Calculated properties

Calculations on Ga$_{2}$InBAs$_{4}$ (No. 6) with optB88-vdW (remark: doubtful: it includes the strain energy of another functional's geometry) yield a formation energy from the elements of 0.0 eV per atom.
Calculations on CaCdC2O6 (R-3) with GGA-PBEsol yield a formation energy from the elements of -1.9 eV per atom.
With GGA-PBEsol, we obtain for Cd$_{3}$BeSe$_{3}$Te (No. 156) a formation energy from the elements of -0.5 eV per atom.
Calculations on Sc$_{3}$B$_{5}$N$_{8}$ (No. 156) with LDA (remark: doubtful: it includes the strain energy of another functional's geometry) yield a formation energy from the elements of -0.8 eV per atom.
Calculations on BAlN$_{2}$ (No. 5) with PET-OMat-S (machine-learned potential) yield a formation energy from the elements of -1.1 eV per atom.
Calculations on MgHg$_{2}$ZnS$_{4}$ (No. 25) with GGA-PBEsol yield a formation energy from the elements of -0.6 eV per atom.
With r²SCAN, we obtain for an isolated sheet of SnMoS$_{2}$Se$_{2}$ a formation energy from the elements of -0.4 eV per atom.
With MS2, we obtain for Ti$_{3}$Nb$_{3}$Al$_{2}$C$_{4}$ (No. 156) (remark: doubtful: it includes the strain energy of another functional's geometry) a formation energy from the elements of -0.7 eV per atom.
Experiment gives Si3N4 (P63/m) a formation enthalpy of -828 kJ/mol (powder, 298.15 K, fluorine combustion calorimetry). With revPBE+D3(BJ), we obtain for beta-Si$_{3}$N$_{4}$ (remark: doubtful: it includes the strain energy of another functional's geometry) a formation energy from the elements of -1.2 eV per atom.
As measured, AgZn (β-brass (B2), Pm-3m) has a formation enthalpy of -6.27 kJ/mol (298 K). Calculations on AgZn (P4/mmm) (started as Cmmm) with GGA-PBEsol yield a formation energy from the elements of -0.1 eV per atom.
With GGA-PBE, we obtain for ordered Sn$_{0.1}$Ge$_{0.8}$Si$_{0.1}$ (No. 8) a formation energy from the elements of 0.0 eV per atom.
With LDA, we obtain for ordered Sn$_{0.25}$Ge$_{0.75}$ (No. 160) a formation energy from the elements of 0.1 eV per atom.
With r²SCAN, we obtain for Pb$_{2}$Sn$_{2}$SeTe$_{3}$ (No. 47) a formation energy from the elements of -0.4 eV per atom.
Experiment gives MoN (phase not stated) a formation enthalpy of -70 kJ/mol. Calculations on rock-salt MoN with rev-vdW-DF2 yield a formation energy from the elements of -0.2 eV per atom.
Calculations on TiVSi$_{4}$ (No. 22) with PW91 yield a formation energy from the elements of -0.5 eV per atom.
Calculations on Ti2PtNiGe2 (P-4m2) with GGA-PBEsol yield a formation energy from the elements of -0.8 eV per atom.
With SCAN, we obtain for LaYF6 (P2/m) a formation energy from the elements of -4.4 eV per atom.
When CuTi (P4/nmm) is measured, the formation enthalpy is -19.2 kJ/mol (powder, high-temperature calorimetry). Calculations on CsCl-type CuTi with PET-OMat-S (machine-learned potential) yield a formation energy from the elements of -0.1 eV per atom.
Calculations on Ta$_{2}$NbN$_{3}$ (No. 194) with PET-OMat-S (machine-learned potential) yield a formation energy from the elements of -1.0 eV per atom.
With PET-OMat-S (machine-learned potential), we obtain for NaMgNdHg (No. 216) (remark: not the ground state) a formation energy from the elements of -0.1 eV per atom.
In experiments on YTaO4 (M' monoclinic, P2/c), the formation enthalpy is -2067 kJ/mol, or -3.571 eV/atom (powder, 298 K, oxide melt solution calorimetry with literature oxide enthalpies). Calculations on YTaO4 (P-4m2) with GGA-PBEsol yield a formation energy from the elements of -3.2 eV per atom.
With GGA-PBEsol, we obtain for Li$_{2}$VNbO$_{6}$ (No. 146) a formation energy from the elements of -2.5 eV per atom.
Calculations on Hf2TaC3 (P-3m1) with revTPSS (remark: doubtful: it includes the strain energy of another functional's geometry) yield a formation energy from the elements of -1.0 eV per atom.
With LDA, we obtain for Fe$_{2}$CoPd (No. 123) (remark: doubtful: it includes the strain energy of another functional's geometry) a formation energy from the elements of 0.1 eV per atom.